Computed values

Nb3Br8 (R-3m), +1% biaxial strain in the (0001) plane / PBE+D3(BJ) / cell volume per atom 25.6 Å^3/atom; vs measured: unstrained Nb3Br8 (R-3m): volume = 25.64 Å³/atom (diffraction)
FeCo2 (C2/m), +0.75% uniaxial strain along [001] / MEAM (force field) / cell volume per atom 11.4 Å^3/atom